Calculated properties

Formula  Symmetry  Case  Functional  Remark  Result  observed
Ti4V3MoN4  Pmm2, orthorhombic  +3% biaxial strain in the (010) plane  DFT-PBEsol  -  longest N bond length in the first coordination shell 2.069 Å; strain along the (010) plane normal -1.383 %  -
TaRuCoAl  P4mm, tetragonal  -  DFT-r2SCAN  -  lowest optical phonon frequency at Γ (imaginary shown as negative) 144.1 cm^-1  -
Si7C  P-43m, cubic  -  PET-MAD-S 1.6 (machine-learned potential)  -  V/N 17.2 Å^3/atom  -
orthorhombic magnesium silicon nitride  Pna21, orthorhombic  on the lattice of MnSiN2  mBJ  -  hole effective mass (harmonic mean over directions) 1.797 m0  -
YSc2AlN4  C2, monoclinic  -  DFT-PBEsol  doubtful: the gap is so narrow that the bands may be inverted  electron effective mass 0.26 m0  -
Si2GeO6  C222, orthorhombic  +1% uniaxial strain along [100]  PBEsol+D3  -  electron effective mass 1.70 m0  -
strontium selenate (SrSeO4)  F-43m, cubic  on the lattice of BaSeO4  DFT-PBEsol  doubtful  hole effective mass (harmonic mean over directions) 1.950 m0  -
Ga2TeSe  P-6m2  +2% uniaxial strain along [11-20], other dimensions held  PBE+D3(BJ)  -  computed energy band gap 0.00 eV  GaTe0.5Se0.5 (alloy, monoclinic, C2/m): band gap = 1.8 eV (nanostructure, photoluminescence)
CoNiAl2  Pmm2, orthorhombic  +1% uniaxial strain along [001]  DFT-PBE  -  average DOS within approximately ±0.2 eV of the Fermi level 0.637 states/eV per atom; avg. Fermi velocity vF 3.057 10⁵ m/s; E_strained − E_unstrained 0.673 meV atom⁻¹; tension-positive uniaxial stress 1.634 GPa  -
LaYNb2O8  C2, monoclinic  -  PBE0@PBE  -  computed energy band gap 6.26 eV  -
zincblende tantalum carbide  -  -  DFT-PBEsol  -  average DOS within approximately ±0.2 eV of the Fermi level 0.359 states/eV per atom; avg. Fermi velocity vF 6.961 10⁵ m/s  -
InGaPSb  Pmm2, orthorhombic  -  PET-MAD-S 1.6 (machine-learned potential)  -  enthalpy of formation -0.26 eV/atom  -
HfSn3S3Se5  Pm  -1.5% biaxial strain in the (001) plane  PBE+D3(BJ)  -  V/N 23.9 Å^3/atom  -
TaSbO5  P2/m, monoclinic  -  DFT-PBEsol  -  lowest optical phonon frequency at Γ (imaginary shown as negative) -83.86 cm^-1  -
Ga4S3Se3  P2/m, monoclinic  -  PBE+D3(BJ)  -  V/N 20.4 Å^3/atom  -
zincblende silicon carbide  -  +4.5% biaxial strain in the (001) plane  HSE06@PBE  -  computed energy band gap 1.53 eV  unstrained SiC (β (cubic, diamond-type), F-43m): band gap = 2.2 eV
KCu2TaSe4  Ama2, orthorhombic  -2% biaxial strain in the (010) plane  PET-MAD-S 1.6 (machine-learned potential)  -  V/N 25.6 Å^3/atom  unstrained KCu2TaSe4 (Ama2): volume = 25.52 Å³/atom (diffraction)
Cs5Sr2Bi3  I4/mmm, tetragonal  -  DFT-HSE06  -  computed energy band gap 0.38 eV  -
In2AuBi  F-43m, cubic  -  DFT-PBEsol  -  V/N 24.3 Å^3/atom  -
AgCuN  P63/mmc, hexagonal  -  PET-OMat-S (machine-learned potential)  -  lowest optical phonon frequency at Γ (imaginary shown as negative) 37.58 cm^-1  -
Al4AsN3  Cm  -  DFT-r2SCAN  -  mean radius of the first coordination shell around the aluminum site 1.998 Å  -
germanium carbide (GeC)  P3m1, trigonal  -3% biaxial strain in the (0001) plane  HSE06@PBE  -  computed energy band gap 2.55 eV  -
W3Ge2Si4  Cm, monoclinic  +0.75% biaxial strain in the (001) plane  DFT-PBE  -  V/N 14.4 Å^3/atom  -
gold (Au)  C2/m, monoclinic  -  DFT (LDA)  -  average DOS within approximately ±0.2 eV of the Fermi level 0.291 states/eV per atom; avg. Fermi velocity vF 12.54 10⁵ m/s  -